DFT results

TiAu4Ag [C2/m] (on the lattice of HfAu4Ag) was studied in vdW-DF2, where its density of states within about 0.2 eV of the Fermi level equals 0.794 states/eV per atom.
ScCuSe2 [R-3m] was studied in PBEsol, where its lowest optical phonon at the zone centre (negative if imaginary) equals 57.84 cm⁻¹.
Nb4Ni [Fmmm] (at 12 GPa) was studied in PBEsol (remark: without LO-TO splitting), where its top optical phonon equals 279 cm-1.
CsAgTe [P-6m2] was studied in HSE06, where its computed smallest direct gap equals 1.438 eV.
Within PBEsol, Sn4SeS3 [Cm] is found to have a mean distance from S to its 4 nearest neighbours of 2.718 Å and a mean distance from Se to its 4 nearest neighbours of 2.819 Å.
KNaZrCl6 [I-4] was studied in LDA, where its mean electron mass equals 1.86 m_e.
Pb3SnS4 [R-3m] (+1.2% biaxial strain in the (0001) plane) was studied in HISS, where its computed smallest direct gap equals 0.704 eV, its energy relative to the unstrained cell equals 2.132 meV/atom and its mean in-plane stress, positive in tension equals 1.087 GPa.
Within PBEsol, NaBaTa2O6 [P4/mmm] is found to have a density of states within about 0.2 eV of the Fermi level of 0.166 states/eV per atom, a shear modulus (Hill average) of 109.6 GPa, a Young's modulus (Hill average) of 278.1 GPa, an elastic constant C11 of 341.3 GPa, an elastic constant C12 of 172.1 GPa and an elastic constant C13 of 88.48 GPa.
Pb2SeTe [Pmm2] (+2.4% uniaxial strain along [010], other dimensions held) was studied in HISS, where its computed smallest direct gap equals 0.920 eV, its energy relative to the unstrained cell equals 6.102 meV/atom and its uniaxial stress, positive in tension equals 2.395 GPa. When unstrained PbSe0.5Te0.5 (alloy, Fm-3m) is measured, the band gap is 0.3 eV (300 K, optical gap).
Within HSE06, Sr3Ca3Pt3Ag2Au [C2] is found to have a density of states within about 0.4 eV of the Fermi level of 0.340 states/eV per atom.
Within HSE06, BeCdHg2Te4 [I-4] is found to have a density of 6.815 g/cm³, a mean distance to the nearest neighbour of 2.603 Å, a lattice constant a of 6.319 Å, a lattice constant c of 12.61 Å, a mean distance from Cd to its 4 nearest neighbours of 2.824 Å and a mean distance from Hg to its 4 nearest neighbours of 2.842 Å.
Zn2GaAl2 [P-3m1] was studied in HSE06, where its energy of formation equals 0.17 eV/atom.
Within PET-OMat-S (machine-learned potential), Li2CuP [F-43m] is found to have an energy of formation of -0.52 eV/atom.
Within LDA, Ti2NbAl5 [Pmmm] is found to have a volume of 15.4 Å³/atom.
Hf2GaPb3 [P-4m2] (at 3 GPa) was studied in rSCAN, where its volume equals 23.0 Å³/atom.
Hg2CdSeTe2 [Cm] was studied in r²SCAN+rVV10, where its volume equals 32.7 Å³/atom.